Task: estimate the PET-OMat-S (machine-learned potential) result for FeLi₃ (Pm3̄m).
Answer: volume 15 Å³/atom

Q: What does MACE-MPA-0 (machine-learned potential) give for Ta₂W₃Ge₂Si₈ (Fmm2) ((001) in-plane biaxial strain of +3%)?
A: The volume is 15 Å³/atom.

Q: What does PET-MAD-S 1.6 (machine-learned potential) give for Ta₂Nb₂WC₅ (R3̄m) ((0001) in-plane biaxial strain of -1%)?
A: The volume is 11 Å³/atom.

Q: What does PBE+D4 give for Cu₂InGaO₄ (P3̄m1) ((0001) in-plane biaxial strain of +2.4%)?
A: The volume is 13 Å³/atom.

Q: What does MACE-MPA-0 (machine-learned potential) give for AlHf₂TaO₈ (I4̄)?
A: The volume is 11 Å³/atom.

Q: What does GFN1-xTB (tight binding) give for CoNi₃Si₈ (Cmmm) (uniaxially strained by +3% along [010])?
A: The volume is 15 Å³/atom.

Task: estimate the PET-OMat-S (machine-learned potential) result for ilmenite-type MnNiO₃ (R3̄) ((0001) in-plane biaxial strain of -0.8%).
Answer: volume 10 Å³/atom

Task: estimate the DFT (PBE) result for NiAl₇ (Cmmm) (uniaxially strained by -1% along [100]).
Answer: volume 15 Å³/atom

Task: estimate the DFT (PBE) result for Li₃Al₂ (R3̄m).
Answer: volume 16 Å³/atom

Task: estimate the DFT (PBE) result for HfZrTi₂Se₈ (Amm2).
Answer: volume 23 Å³/atom

Q: What does MACE-MPA-0 (machine-learned potential) give for ordered RuGe₀.₅Si₀.₅ (P2₁)?
A: The volume is 14 Å³/atom.

Task: estimate the MACE-MPA-0 (machine-learned potential) result for Ag₃Zn₃Ga₂ (P6̄m2).
Answer: volume 17 Å³/atom

Task: estimate the DFT (PBE) result for Ruddlesden–Popper Sr3Ti2O7 (I4/mmm) (-1% biaxial strain in the (001) plane).
Answer: volume 13 Å³/atom
In experiments on unstrained Sr3Ti2O7 (I4/mmm), the volume is 12.92 Å³/atom (diffraction).

Q: What does PET-MAD-S 1.6 (machine-learned potential) give for Li2O (Fm-3m) (+1.2% biaxial strain in the (110) plane)?
A: The volume is 8 Å³/atom.
In the lab, unstrained Li2O (Fm-3m) shows a volume of 8.18 Å³/atom (diffraction).

Q: What does PET-OMat-S (machine-learned potential) give for cesium lead bromide (Amm2) (uniaxially strained by +1.2% along [010])?
A: The volume is 42 Å³/atom.
Measurements on unstrained CsPbBr3 (Pnma) find a volume of 39.83 Å³/atom (diffraction).

Q: What does DFT (PBE) give for Ba₃Ti₂PbO₉ (Cmmm)?
A: The volume is 14 Å³/atom.

Q: What does DFT (PBE) give for ordered Hf₀.₂₅Zr₀.₇₅O₂ (P4̄m2) (uniaxially strained by +2.4% along [110])?
A: The volume is 12 Å³/atom.

Task: estimate the MACE-MPA-0 (machine-learned potential) result for CaBe₂As₂ (P3̄m1).
Answer: volume 18 Å³/atom

Q: What does DFT (PBEsol) give for InGa₄As₂Sb₃ (R3m)?
A: The volume is 27 Å³/atom.

Q: What does DFT (PBE) give for InGa3O6 (Cm)?
A: The volume is 12 Å³/atom.

Task: estimate the PBE+D3(BJ) result for In₃GaSe₃S (P3m1) ((0001) in-plane biaxial strain of +1%).
Answer: volume 28 Å³/atom

Q: What does rSCAN give for GaAlAsSb (P3m1)?
A: The volume is 26 Å³/atom.

Q: What does DFT (PBE) give for platinum?
A: The volume is 16 Å³/atom.
In experiments on it, the volume is 15.08 Å³/atom (diffraction).

Q: What does r2SCAN meta-GGA give for K3TaO8 (I-42m) (-0.8% biaxial strain in the (001) plane)?
A: The volume is 15 Å³/atom.